Simulation summary

When double perovskite CaBa2TeO6 is calculated with r2SCAN, the atomic volume is 14.9 Å^3/atom. We ran PBE on TiPdF8 [Imm2] and found that its total magnetic moment per atom is 0.00 Bohr magnetons per atom. We ran r2SCAN on CsPa(BO3)2 [I41/amd] (no spin) and found that its calculated minimum direct band gap is 3.39 eV. When MoTaO4 [P-1] is calculated with r2SCAN, the calculated density is 8.21 g/cm3, the energy relative to competing phases is 25 meV per atom and the cohesive energy of the solid is 6.73 eV atom⁻¹. When VLi4O2F3 [P63/mmc] is calculated with r2SCAN+rVV10, the atomic volume is 7.8 Å^3/atom. We ran r2SCAN+D4 on C6H4O4S2 [P1] and found that its calculated density is 1.75 g/cm3. We ran r2SCAN on CuBS3 [P21/c] and found that its calculated band gap is 1.28 eV. We ran r2SCAN on Ni9LaSi4 [I4/mcm] and found that its E_f is -0.58 eV atom⁻¹. We ran HSE06 on InCs5S4 [I-4] and found that its calculated minimum direct band gap is 2.74 eV. When CaMgO2 [R-3m] is calculated with r2SCAN, the calculated density is 3.48 g/cm3 and the cohesive energy of the solid is 5.37 eV atom⁻¹. When GaLiS2 [Pna21] is calculated with HSE06, the calculated minimum direct band gap is 4.30 eV. When GaLiS2 (Pna21) is measured, the band gap is 4.15 eV. We ran the Bethe-Salpeter equation (on r2SCAN's bands) on SrSiF6 [I4/m] and found that its S_1 exciton binding energy (BSE) is 2.028 eV, its first bright exciton energy above S_1 is 796 meV, its total oscillator strength f_tot of the first bright exciton is 4.84 per nm³, its oscillator strength f of the lowest-energy bright exciton, maximized over light polarization is 7.3 per nm³ and its energy of the lowest singlet exciton relative to the lowest triplet is 167.6 meV. When ThCs2Br6 [Fm-3m] is calculated with r2SCAN, the calculated density is 4.47 g/cm3, the energy relative to competing phases is -90 meV per atom and the cohesive energy of the solid is 3.80 eV atom⁻¹. When RuMnSrNaO6 [P1] is calculated with r2SCAN+U, the total magnetic moment per atom is 0.00 Bohr magnetons per atom. We ran r2SCAN on Fe4AsSe7 [R3] and found that its largest atom-resolved magnetic moment is 1.57 Bohr magnetons, its saturation magnetisation μ_0M_s is 0.06 T and its ferromagnetic stabilization energy relative to the lowest competing magnetic order is 12 meV per magnetic atom. When Fe3Mo2Cl12 [P1] is calculated with r2SCAN+U+rVV10, the calculated density is 3.47 g/cm3 and the energy relative to competing phases is 51 meV per atom. When Hf3Fe4LuO12 [P21/m] is calculated with r2SCAN+U, the E_f is -2.83 eV atom⁻¹. When ZnAuLaGe [Amm2] is calculated with r2SCAN, the calculated band gap is 0.00 eV. We ran r2SCAN+rVV10 on HfRb2F6 [P-3m1] and found that its atomic volume is 16.5 Å^3/atom. Measurements on it find a volume of 17.43 Å³/atom (diffraction). We ran r2SCAN+rVV10 on YOCl [R-3m] and found that its calculated density is 4.05 g/cm3, its energy relative to competing phases is -107 meV per atom and its cohesive energy of the solid is 6.34 eV atom⁻¹. We ran r2SCAN on Cs4Pb3P4S15 [P1] and found that its atomic volume is 30.3 Å^3/atom. When HfSrTlF7 [Cmcm] is calculated with r2SCAN, the calculated density is 5.63 g/cm3, the energy relative to competing phases is 26 meV per atom and the cohesive energy of the solid is 5.36 eV atom⁻¹. We ran r2SCAN+U on Rb3NiO6 [P-1] and found that its E_f is -1.08 eV atom⁻¹. When MgC2N2 [P-3m1] is calculated with r2SCAN, the atomic volume is 15.5 Å^3/atom. We ran r2SCAN+U on Ru2MnBaK2O9 [R-3m] and found that its atomic volume is 13.6 Å^3/atom. We ran r2SCAN on MnZnS2 [P-4m2] and found that its atomic volume is 20.4 Å^3/atom. When AlO2H2F [P21/c] is calculated with r2SCAN+rVV10, the total magnetic moment per atom is 0.00 Bohr magnetons per atom. When Cu3PSeS3 [Pc] is calculated with DD-r2SCANH with spin-orbit coupling, the calculated band gap is 1.83 eV. Experiment gives Cu3PSeS3 (Pmn21) a band gap of 2.06 eV (photoelectrochemical analysis). When Sn2Zn2Ba [P4/nmm] is calculated with PBE, the calculated band gap is 0.00 eV. We ran PBE on Ni5Ta6B4 [Immm] and found that its calculated density is 12.97 g/cm3, its energy relative to competing phases is 66 meV per atom, its cohesive energy of the solid is 7.05 eV atom⁻¹ and its total density of states (TDOS) at E_F is 0.55 per eV per atom. When V3Li5Te7O30 [P1] is calculated with r2SCAN+U (remark: the magnetic order is undecided), the largest atom-resolved magnetic moment is 0.77 Bohr magnetons and the saturation magnetisation μ_0M_s is 0.04 T. When Mn5Se2S3 [R-3m] is calculated with HSE06, the calculated minimum direct band gap is 3.03 eV.